Calculations on the (10-10) surface of Tl3InGa2C3 in P-62m (5.3 Å film) with DFT (PBEsol) (remark: doubtful: the gap is so narrow that the bands may be crossed or inverted) yield a theoretical E_g (direct) of 0.548 eV. With HSEsol, we obtain for a (010) film of YScInN3 (about 7 Å thick (on the ordered crystal's own axes)) a theoretical E_g (direct) of 2.450 eV. Experiment gives bulk YVO4 (I41/amd) a band gap of 3.8 eV. With HSE06 hybrid DFT, we obtain for YVO4 (1 1 0) in I41/amd, tetragonal (d_slab = 5.0 Å) a theoretical E_g (direct) of 4.696 eV. With PBE+D3(BJ), we obtain for a 2D sheet of In6TeSSe4 in Cm, monoclinic (number of layers: 2) a theoretical E_g (direct) of 1.095 eV. Calculations on the (111) surface of vacancy-ordered double perovskite Rb2PdCl6 in Fm-3m (5.7 Å film) with vdW-DF yield a theoretical E_g (direct) of 1.504 eV. Calculations on PbSnSeTe (11-20) in R3m, rhombohedral (d_slab = 8.8 Å) with DFT (PBEsol) yield a theoretical E_g (direct) of 0.801 eV. Calculations on the (010) surface of monoclinic NaOH in P21/m (10.1 Å film) with DFT (PBEsol) yield a theoretical E_g (direct) of 2.787 eV. With PBE+D3(BJ), we obtain for CaGeSi (11-20) in R3m, rhombohedral (d_slab = 3.9 Å) (remark: doubtful: the gap is so narrow that the bands may be crossed or inverted) a theoretical E_g (direct) of 0.516 eV. With HSEsol, we obtain for a 2D sheet of MgIn2Se4 in R-3m, rhombohedral (1L nanosheet) a theoretical E_g (direct) of 1.580 eV. Experimentally, BaSe (Fm-3m) has a smallest direct gap of 3.66 eV (NaCl structure, 2 K, at X). Calculations on NaCl-type BaSe with PBE0@PBE yield a theoretical E_g (direct) of 3.772 eV. With HSE06@PBE, we obtain for a 2D sheet of PdSeO3 in P21/m, monoclinic (1L nanosheet) a theoretical E_g (direct) of 2.834 eV. Calculations on hexagonal-diamond Ge (10-10) (d_slab = 13.8 Å, hydrogen termination) with DFT (PBE) yield a theoretical E_g (direct) of 0.584 eV. Measurements on AlP (F-43m) find a smallest direct gap of 3.6 eV (298 K, at zone centre). Calculations on wurtzite AlP with HSE06@PBE yield a theoretical E_g (direct) of 3.223 eV. Calculations on the (010) surface of CsRbAu2Se2 in Amm2 (14.3 Å film) with HSE06@PBE yield a theoretical E_g (direct) of 2.483 eV. Experimentally, TiO2 (P42/mnm) has a smallest direct gap of 3.2 eV (rutile). Calculations on rutile (TiO2) with DFT (PBE) yield a theoretical E_g (direct) of 1.787 eV. In experiments on Cs2Te (Pnma), the band gap is 3.3 eV. Calculations on Cs2Te in Pnma, orthorhombic with DFT (PBEsol) yield a theoretical E_g (direct) of 1.814 eV. Calculations on GeS2-II (1 1 0) (d_slab = 7.9 Å) with PBEsol+D3(BJ) yield a theoretical E_g (direct) of 1.968 eV. As measured, BN (hexagonal (layered), P63/mmc) has a smallest direct gap of 6.42 eV (film, 300 K, photocurrent excitation spectroscopy). Calculations on r-BN in R3m, rhombohedral with r2SCAN+rVV10 yield a theoretical E_g (direct) of 5.380 eV. Calculations on beta-Ge3N4 with HSE06 hybrid DFT yield a theoretical E_g (direct) of 3.238 eV. Calculations on a 2D sheet of ZrMo2O8 in P-3m1, trigonal (1L nanosheet) with DFT-LDA yield a theoretical E_g (direct) of 3.334 eV. With DFT (PBE), we obtain for ordered Mg0.5CdZn0.5SO (1 1 0) in Amm2, orthorhombic (d_slab = 7.0 Å) a theoretical E_g (direct) of 1.506 eV. With PBE+D3(BJ), we obtain for a sheet of BiSbSeTe2 in R3m (1 layer) a theoretical E_g (direct) of 1.095 eV. As measured, bulk ZnS (4H, P63mc) has a band gap of 3.85 eV. Calculations on 4H-ZnS (11-20) (d_slab = 7.7 Å) with HSE06@PBE yield a theoretical E_g (direct) of 3.691 eV. In experiments on bulk GeS (Pnma), the smallest direct gap is 1.7 eV (single crystal, 20 K, photoreflectance). Calculations on a sheet of orthorhombic GeS in Pnma (1 layer) with HSE06@PBE yield a theoretical E_g (direct) of 2.460 eV.